DFT results

WMoSe2Te2 (P3m1) by HSE06@PBE -> theoretical smallest direct gap 0.997 eV
high tridymite (SiO2), under uniaxial strain of -3% in the [1-100] direction, other dimensions fixed by DFT (PBEsol) -> theoretical smallest direct gap 5.498 eV [experiment: unstrained SiO2 (P42/mnm): optical gap = 8.75 eV (single crystal, 290 K, optical absorption threshold)]
β-Si3N4 (P63/m), at 9 GPa by DFT (r2SCAN) -> theoretical smallest direct gap 5.340 eV [experiment: Si3N4 (Fd-3m) at ambient pressure: band gap = 5.05 eV]
TaNbO5 (Cmcm) by hybrid DFT (HSE06) -> theoretical smallest direct gap 2.635 eV
Al3YO6 (R-3, No. 148) by HSE03 -> theoretical smallest direct gap 6.481 eV
Zr2TiHfO8 (I-42m, No. 121) by DFT-LDA -> theoretical smallest direct gap 3.556 eV
ordered Cs0.25K0.75Cl (Pm-3m, No. 221), -0.8% isotropic strain within the (001) plane by hybrid DFT (HSE06) -> theoretical smallest direct gap 5.821 eV
K2PdCl4 (P4/mmm) by LDA (VWN) -> theoretical smallest direct gap 1.488 eV [experiment: optical gap = 1.83 eV (single crystal, 8 K, optical absorption)]
TiSnTeSSe2, sheet by hybrid DFT (HSE06) (remark: doubtful: the step to a band edge, which was taken from another method's bands, may not hold here) -> theoretical smallest direct gap 0.523 eV
ordered Cs0.5K0.5I (R-3m, No. 166), at a pressure of 2 GPa by GW (G0W0 from PBE) -> theoretical smallest direct gap 6.298 eV
Bi3SbSeTe5 (Cm, No. 8) by HSE06@PBE -> theoretical smallest direct gap 0.763 eV
Sn2CdCaO6 (R3, No. 146) by DFT (PBEsol) -> theoretical smallest direct gap 1.732 eV